DFT results

Task: estimate the SevenNet-l3i5 (machine-learned potential) result for orthorhombic Ga2AlAs3 in Imm2, no. 44.
Answer: isotropic shear modulus μ (Hill approximation) 29.27 GPa and Young's modulus (Voigt–Reuss–Hill average) 75.79 GPa

Task: estimate the r²SCAN+D3(BJ) result for AlBAs2 in R3m.
Answer: isotropic shear modulus μ (Hill approximation) 65.73 GPa, Young's modulus (Voigt–Reuss–Hill average) 159.8 GPa, elastic stiffness c11 175.3 GPa, elastic stiffness c12 41.74 GPa and elastic stiffness c13 43.75 GPa

Task: estimate the vdW-DF-C09 result for CsKCdSe2 in P-4m2.
Answer: isotropic shear modulus μ (Hill approximation) 6.97 GPa, Young's modulus (Voigt–Reuss–Hill average) 19.28 GPa, elastic stiffness c11 36.04 GPa, elastic stiffness c12 21.15 GPa and elastic stiffness c13 21.12 GPa

Q: What does PET-OMAD-S (machine-learned potential) give for monoclinic VNbMo2 in P2/m, no. 10?
A: The isotropic shear modulus μ (Hill approximation) is 58.64 GPa, the Young's modulus (Voigt–Reuss–Hill average) is 160.8 GPa, the ν (Hill average) is 0.371, the v_L (polycrystal) is 5.594 km s⁻¹, the isotropic aggregate V_S is 2.531 km s⁻¹ and the Θ_D (elastic) is 342.8 K.

Task: estimate the optB88-vdW result for rhombohedral ordered Si0.5Ge0.5 in R3, no. 146 (remark: doubtful).
Answer: isotropic shear modulus μ (Hill approximation) 53.44 GPa, Young's modulus (Voigt–Reuss–Hill average) 125.5 GPa, elastic stiffness c11 144.4 GPa, elastic stiffness c12 31.19 GPa, elastic stiffness c13 27.63 GPa and elastic stiffness c33 118.9 GPa

Task: estimate the SevenNet-0 (machine-learned potential) result for orthorhombic YIn7N8 in Cmmm, no. 65.
Answer: isotropic shear modulus μ (Hill approximation) 64.10 GPa and Young's modulus (Voigt–Reuss–Hill average) 168.9 GPa

Task: estimate the PET-OMat-S (machine-learned potential) result for CoPt2Al in R3m.
Answer: isotropic shear modulus μ (Hill approximation) 73.84 GPa, Young's modulus (Voigt–Reuss–Hill average) 195.6 GPa, elastic stiffness c11 300.5 GPa, elastic stiffness c12 141.9 GPa, elastic stiffness c13 110.5 GPa and elastic stiffness c33 346.5 GPa

Task: estimate the EAM (force field) result for beta-NiAl.
Answer: isotropic shear modulus μ (Hill approximation) 24.29 GPa, Young's modulus (Voigt–Reuss–Hill average) 67.38 GPa, elastic stiffness c11 104.1 GPa, elastic stiffness c12 97.24 GPa and elastic stiffness c44 65.39 GPa
In the lab, it shows a shear modulus of 71.5 GPa (B2, 298 K), a Young's modulus of 190 GPa, a C11 of 212 GPa (B2, single crystal, 298 K), a C12 of 143.2 GPa (B2) and a C44 of 116 GPa.

Q: What does MACE-MPA-0 (machine-learned potential) give for tetragonal HfWC2 in P4/mmm, no. 123?
A: The isotropic shear modulus μ (Hill approximation) is 196.2 GPa, the Young's modulus (Voigt–Reuss–Hill average) is 493.8 GPa, the elastic stiffness c11 is 621.8 GPa, the elastic stiffness c12 is 257.2 GPa, the elastic stiffness c13 is 164.6 GPa and the elastic stiffness c33 is 650.1 GPa.

Task: estimate the MACE-MPA-0+D3(BJ) (machine-learned potential) result for orthorhombic SbTaO4 in Cmmm, no. 65.
Answer: isotropic shear modulus μ (Hill approximation) 50.20 GPa, Young's modulus (Voigt–Reuss–Hill average) 136.1 GPa, ν (Hill average) 0.356, v_L (polycrystal) 5.534 km s⁻¹, isotropic aggregate V_S 2.616 km s⁻¹ and Θ_D (elastic) 365.1 K

Q: What does PET-OMat-S (machine-learned potential) give for NbMo2 in P-3m1?
A: The isotropic shear modulus μ (Hill approximation) is 82.12 GPa, the Young's modulus (Voigt–Reuss–Hill average) is 219.7 GPa, the elastic stiffness c11 is 331.9 GPa, the elastic stiffness c12 is 167.6 GPa, the elastic stiffness c13 is 183.0 GPa and the elastic stiffness c33 is 301.6 GPa.

Q: What does MACE-MPA-0 (machine-learned potential) give for orthorhombic CoPd2Si6 in Immm, no. 71?
A: The isotropic shear modulus μ (Hill approximation) is 19.10 GPa and the Young's modulus (Voigt–Reuss–Hill average) is 54.86 GPa.

Q: What does SevenNet-0 (machine-learned potential) give for Ba2MgS3 in P-6?
A: The isotropic shear modulus μ (Hill approximation) is 14.04 GPa, the Young's modulus (Voigt–Reuss–Hill average) is 36.59 GPa, the elastic stiffness c11 is 69.75 GPa, the elastic stiffness c12 is 40.80 GPa, the elastic stiffness c13 is 10.26 GPa and the elastic stiffness c33 is 40.31 GPa.

Task: estimate the MACE-MPA-0 (machine-learned potential) result for cubic ordered PbSn0.75Ge0.25 in P-43m, no. 215.
Answer: isotropic shear modulus μ (Hill approximation) 8.05 GPa, Young's modulus (Voigt–Reuss–Hill average) 22.06 GPa, elastic stiffness c11 36.99 GPa, elastic stiffness c12 24.14 GPa, elastic stiffness c44 9.35 GPa and ν (Hill average) 0.371

Q: What does CHGNet 0.3.0 (machine-learned potential) give for BaTaO3 in Pm-3m?
A: The isotropic shear modulus μ (Hill approximation) is 45.52 GPa, the Young's modulus (Voigt–Reuss–Hill average) is 123.4 GPa, the elastic stiffness c11 is 224.0 GPa, the elastic stiffness c12 is 100.8 GPa, the elastic stiffness c44 is 37.10 GPa and the ν (Hill average) is 0.355.

Q: What does MACE-MPA-0 (machine-learned potential) give for cubic LiGa3 in Pm-3m, no. 221?
A: The isotropic shear modulus μ (Hill approximation) is 14.95 GPa, the Young's modulus (Voigt–Reuss–Hill average) is 40.06 GPa, the elastic stiffness c11 is 62.67 GPa, the elastic stiffness c12 is 31.13 GPa, the elastic stiffness c44 is 14.43 GPa and the ν (Hill average) is 0.340.

Q: What does DFT-PBE give for cubic Ag2O?
A: The isotropic shear modulus μ (Hill approximation) is 1.61 GPa, the Young's modulus (Voigt–Reuss–Hill average) is 4.80 GPa, the elastic stiffness c11 is 73.54 GPa, the elastic stiffness c12 is 68.77 GPa, the elastic stiffness c44 is 1.24 GPa and the ν (Hill average) is 0.489.

Task: estimate the r²SCAN+D3(BJ) result for trigonal InGaAlAs3 in P3m1, no. 156.
Answer: isotropic shear modulus μ (Hill approximation) 39.34 GPa, Young's modulus (Voigt–Reuss–Hill average) 99.50 GPa, elastic stiffness c11 127.7 GPa, elastic stiffness c12 43.57 GPa and elastic stiffness c13 36.17 GPa

Q: What does MACE-MPA-0 (machine-learned potential) give for monoclinic PtPdGeSi in P2_1/m, no. 11?
A: The isotropic shear modulus μ (Hill approximation) is 54.33 GPa and the Young's modulus (Voigt–Reuss–Hill average) is 144.4 GPa.

Task: estimate the DFT-PBEsol result for rhombohedral SnTe in R-3m, no. 166 (with the lattice vectors of GeTe).
Answer: isotropic shear modulus μ (Hill approximation) 31.24 GPa, Young's modulus (Voigt–Reuss–Hill average) 84.29 GPa, ν (Hill average) 0.349, v_L (polycrystal) 4.152 km s⁻¹, isotropic aggregate V_S 2.000 km s⁻¹ and Θ_D (elastic) 225.4 K
In the lab, unstrained SnTe (Fm-3m) shows a shear modulus of 20.8 GPa (isotropic average of measured elastic constants), a Young's modulus of 51.2 GPa (ultrasonic pulse echo), a Poisson's ratio of 0.267 (isotropic average of measured elastic constants), a longitudinal speed of sound of 3.23 km/s (298 K) and a transverse speed of sound of 1750 m/s (ultrasonic pulse echo). In the lab, unstrained SnTe (phase not stated) shows a Debye temperature of 141 K (85 to 250 K, from 125Te recoil-free fraction, Debye model, Mössbauer recoil-free fraction).

Task: estimate the DFT-PBE result for monoclinic Ba2SiN2Cl2 in C2/m, no. 12 (under 2 GPa).
Answer: isotropic shear modulus μ (Hill approximation) 11.73 GPa and Young's modulus (Voigt–Reuss–Hill average) 32.05 GPa

Q: What does PET-OMAD-S (machine-learned potential) give for pyrite-type SiAs2 in Pa-3, no. 205?
A: The isotropic shear modulus μ (Hill approximation) is 52.90 GPa, the Young's modulus (Voigt–Reuss–Hill average) is 131.6 GPa, the elastic stiffness c11 is 146.7 GPa, the elastic stiffness c12 is 55.28 GPa, the elastic stiffness c44 is 58.30 GPa and the ν (Hill average) is 0.244.

Q: What does SevenNet-0 (machine-learned potential) give for tetragonal KGeI2Br in P4/mmm, no. 123?
A: The isotropic shear modulus μ (Hill approximation) is 9.71 GPa, the Young's modulus (Voigt–Reuss–Hill average) is 24.81 GPa, the elastic stiffness c11 is 42.12 GPa, the elastic stiffness c12 is 5.91 GPa, the elastic stiffness c13 is 8.28 GPa and the elastic stiffness c33 is 37.55 GPa.

Q: What does MACE-MPA-0 (machine-learned potential) give for orthorhombic LiCaCu4 in Cmmm, no. 65?
A: The isotropic shear modulus μ (Hill approximation) is 28.42 GPa, the Young's modulus (Voigt–Reuss–Hill average) is 72.68 GPa, the ν (Hill average) is 0.279, the v_L (polycrystal) is 4.232 km s⁻¹, the isotropic aggregate V_S is 2.344 km s⁻¹ and the Θ_D (elastic) is 307.8 K.